We ran DFT (PBEsol) on tetragonal Mg$_2$Sc$_2$Cu$_3$Zn (P-4m2, No. 115) and found that its lowest Γ-point phonon frequency excluding acoustic modes (imaginary reported as negative) is 56.43 cm-1, its e-ph resistivity at 300 K (I ∥ ab) is 18.46 uOhm cm, its phonon resistivity ρ$_{ph}$ parallel to c at T = 300 K is 18.43 uOhm cm, its electron-phonon mass enhancement parameter λ is 0.402 and its electron mean free path (EMFP) at 300 K is 6.002 nm.
We ran MACE-MPA-0 (machine-learned potential) on rhombohedral Na$_2$MgSnBr$_6$ (R3, No. 146) and found that its bulk modulus B$_0$ is 22 GPa.
We ran DFT (r2SCAN) on Sc2CSb (P63/mmc) and found that its ρ$_{calc}$ is 5.157 g cm⁻³, its nearest-neighbor distance averaged over all atoms is 2.501 Å, its length of lattice vector a is 3.423 Å, its c-axis lattice parameter is 14.20 Å and its mean Sc-site bond distance (CN = 3) is 2.310 Å.
When orthorhombic Ge$_5$Si$_2$C (Cmm2, No. 35) (pressurized to 4 GPa) is calculated with AM05, the density of states within about 0.2 eV of the Fermi energy is 0.071 states/eV per atom.
We ran optB88-vdW on triclinic SnZrSiGeO$_7$ (P1, No. 1) (remark: doubtful) and found that its m$_e$* is 1.69 m0.
When BaSr2Tl3S3Cl3 (Cm) (-2% biaxial strain in the (001) plane) is calculated with PET-OMAD-S (machine-learned potential), the V/N is 30.3 Å3/atom.
We ran DFT (r2SCAN) on orthorhombic La$_2$CuSi (Pmm2, No. 25) (same cell size and shape as La$_2$CuAl) and found that its density of states within about 0.2 eV of the Fermi energy is 0.745 states/eV per atom, its mean magnitude of the group velocity on the Fermi surface is 2.391 10⁵ m/s, its direction-averaged Drude plasma frequency is 2.400 eV and its orientation-averaged ρλ product is 22.23 10⁻¹⁶ Ω m².
When hexagonal Mo$_2$GaC (P-6m2, No. 187) is calculated with PET-OMAD-S (machine-learned potential), the V/N is 12.8 Å3/atom.
We ran AM05 on orthorhombic Cd$_2$Zn$_2$S$_3$Se (Pmm2, No. 25) and found that its harmonic mean of the directional hole effective masses is 0.307 m0.
When MgPb3Ga4O10 (P1) is calculated with hybrid DFT (HSE06), the calculated bandgap energy is 3.92 eV.
We ran DFT (r2SCAN) on γ-Ge3N4 (Fd-3m) (at 2.5 GPa) and found that its V/N is 9.8 Å3/atom.
We ran rVV10 on trigonal Zr$_2$S$_2$SeTe (P3m1, No. 156) (+1.5% equibiaxial strain in (0001), other strain components zero) (remark: without LO-TO splitting) and found that its ω$_{max}$(Γ) is 292 cm-1.
We ran hybrid DFT (HSE06) on Hg3CdS2Se2 (Cmm2) (on the lattice of Hg3ZnS2Se2) and found that its calculated min. direct gap is 0.558 eV.
We ran DFT (r2SCAN) on trigonal In$_2$GaAs$_3$ (P3m1, No. 156) and found that its formation enthalpy is -0.38 eV/atom.
We ran vdW-DF2 on TiAl3-type Pd$_3$In (pressurized to 7.5 GPa) and found that its lowest Γ-point phonon frequency excluding acoustic modes (imaginary reported as negative) is 123.3 cm-1.
When Ba2LaO6Ru (P-1, no. 2) (+1% biaxial strain parallel to (100), zero out-of-plane strain) is calculated with TASK (remark: not the ground state), the maximum site-projected spin moment is 2.183 Bohr magnetons. Experimentally, unstrained Ba2LaO6Ru (P-1) has an ordered moment of 1.96 μB (powder, for Ru, neutron diffraction).
We ran DFT (LDA) on hexagonal KLiTe (P6$_3$/mmc, No. 194) and found that its C$_{13}$ is 14.08 GPa, its C$_{33}$ is 23.90 GPa, its C$_{44}$ is 16.67 GPa, its VRH Poisson's ratio is 0.215, its polycrystalline P-wave velocity is 3.595 km s⁻¹ and its isotropic aggregate V$_S$ is 2.166 km s⁻¹.
When GdCuMnGe2 (I-4m2) is calculated with hybrid DFT (HSE06) (remark: without LO-TO splitting), the ω$_{max}$(Γ) is 254 cm-1.
We ran CHGNet 0.3.0 (machine-learned potential) on sphalerite ZnSe (+0.75% [110] uniaxial strain) and found that its V/N is 23.7 Å3/atom. Experimentally, unstrained ZnSe (F-43m) has a volume of 22.55 Å³/atom (diffraction).
When hexagonal VS$_2$ (P6$_3$/mmc, No. 194) is calculated with DFT (LDA) (remark: doubtful), the V/N is 15.1 Å3/atom.
When trigonal NaLi$_2$AcP$_2$ (P-3m1, No. 164) is calculated with DFT (r2SCAN), the calculated min. direct gap is 1.565 eV.
When cubic Hf$_3$SnC (Pm-3m, No. 221) is calculated with hybrid DFT (HSE06) (remark: doubtful: it includes the strain energy of another functional's geometry), the formation enthalpy is -0.47 eV/atom.
We ran MACE-MPA-0 (machine-learned potential) on tetragonal TiNbSi (I4mm, No. 107) and found that its lowest Γ-point phonon frequency excluding acoustic modes (imaginary reported as negative) is 173.7 cm-1.
When tetragonal MgCdPt$_2$In$_2$ (P-4m2, No. 115) ((001) in-plane biaxial strain of -2%) is calculated with PET-OMAD-S (machine-learned potential), the V/N is 20.9 Å3/atom.
When chalcopyrite AgGaTe$_2$ (+3% equibiaxial strain in (110), other strain components zero) is calculated with PET-OMat-S (machine-learned potential), the lowest Γ-point phonon frequency excluding acoustic modes (imaginary reported as negative) is 32.62 cm-1.
When orthorhombic ZnGa$_3$Al$_4$ (Imm2, No. 44) is calculated with DFT (PBEsol), the formation enthalpy is 0.05 eV/atom.
When rhombohedral ZrS$_2$ (R-3m, No. 166) (+3% equibiaxial strain in (0001), other strain components zero) is calculated with r²SCAN+D3(BJ), the energy difference ΔE with respect to the unstrained lattice is 20.31 meV/atom and the average in-plane stress (σ$_{xx}$ + σ$_{yy}$)/2 (tensile > 0) is 4.487 GPa.
We ran DFT (r2SCAN) on triclinic CuInPbTe$_3$Se (P1, No. 1) and found that its formation enthalpy is -0.27 eV/atom.
We ran optB88-vdW on monoclinic Rb$_2$NaRhI$_4$Br$_2$ (C2/m, No. 12) and found that its enthalpy of mixing ΔH$_{mix}$ from the P-3m1 end members Rb$_2$NaRhBr$_6$ and Rb$_2$NaRhI$_6$ is -3.429 meV/atom.
When vacancy-ordered double perovskite Rb$_2$SnCl$_6$ (Fm-3m, No. 225) is calculated with MS2, the calculated bandgap energy is 3.10 eV. In the lab, it shows an optical gap of 4.42 eV (powder, diffuse reflectance).
When PdGaAl (F-43m) is calculated with DFT (r2SCAN), the ρ$_{calc}$ is 6.564 g cm⁻³, the nearest-neighbor distance averaged over all atoms is 2.555 Å, the length of lattice vector a is 5.902 Å and the mean Pd-site bond distance (CN = 8) is 2.555 Å.
We ran DFT (PBEsol) on tetragonal ordered Mg$_{0.5}$Cd$_{0.5}$O (I-42d, No. 122) and found that its polycrystalline P-wave velocity is 5.465 km s⁻¹, its isotropic aggregate V$_S$ is 2.426 km s⁻¹ and its Debye characteristic temperature from elastic data is 339.7 K.